[the RPA on formation and cohesion (on PBEsol's orbitals)] Ruddlesden-Popper Ba2ZrO4 [I4/mmm] (remark: from hcp Zr): RPA energy of formation ΔE_f = -3.35 eV/atom
[the RPA on formation and cohesion (on PBEsol's orbitals)] paraelectric barium aluminate: RPA energy of formation ΔE_f = -3.32 eV/atom, RPA atomization energy per atom = 5.86 eV/atom [experiment: BaAl2O4 (P63): formation enthalpy = -2324 kJ/mol (298 K, Kubaschewski's thermochemical tables)]
[the RPA on formation and cohesion (on PBEsol's orbitals)] orthorhombic PtZrGe [Pnma, No. 62] (remark: from hcp Zr): RPA energy of formation ΔE_f = -1.07 eV/atom
[the RPA on formation and cohesion (on PBE's orbitals)] Ti4N5 [I4/m]: RPA energy of formation ΔE_f = -1.49 eV/atom, RPA atomization energy per atom = 6.13 eV/atom
[the RPA on formation and cohesion (on PBEsol's orbitals)] orthorhombic NiGe [Pnma]: RPA energy of formation ΔE_f = -0.26 eV/atom
[the RPA on formation and cohesion (on PBE's orbitals)] orthorhombic NiNbB [Cmcm, No. 63]: RPA energy of formation ΔE_f = -0.59 eV/atom, RPA atomization energy per atom = 6.02 eV/atom
[the RPA on formation and cohesion (on PBEsol's orbitals)] epsilon-FeSi-type nickel monosilicide: RPA energy of formation ΔE_f = -0.29 eV/atom [experiment: NiSi (Pnma): formation enthalpy = -89.6 kJ/mol (298 K)]
[the RPA on formation and cohesion (on PBEsol's orbitals)] tetragonal PtRhLaGeSi [P4/nmm, No. 129]: RPA energy of formation ΔE_f = -1.04 eV/atom
[the RPA on formation and cohesion (on PBEsol's orbitals)] rhombohedral LaScO3 (lanthanum scandate) [R3c, No. 161]: RPA energy of formation ΔE_f = -3.74 eV/atom
[the RPA on formation and cohesion (on PBEsol's orbitals)] tetragonal Al4Sr [I4/mmm, No. 139]: RPA energy of formation ΔE_f = -0.27 eV/atom, RPA atomization energy per atom = 3.14 eV/atom
[the RPA on formation and cohesion (on PBEsol's orbitals)] NbSiSb [P4/nmm]: RPA energy of formation ΔE_f = -0.50 eV/atom
[the RPA on formation and cohesion (on PBEsol's orbitals)] hexagonal CeSi2 (cerium disilicide) [P6/mmm, No. 191]: RPA energy of formation ΔE_f = -0.65 eV/atom [experiment: CeSi2 (I41/amd): formation enthalpy = -50 kcal/mol (298 K)]
[the RPA on formation and cohesion (on PBEsol's orbitals)] SrZn2As2 [P-3m1] (remark: from grey As): RPA energy of formation ΔE_f = -0.77 eV/atom
[the RPA on formation and cohesion (on PBEsol's orbitals)] hexagonal InPdY [P-62m, No. 189] (remark: from fcc In): RPA energy of formation ΔE_f = -0.89 eV/atom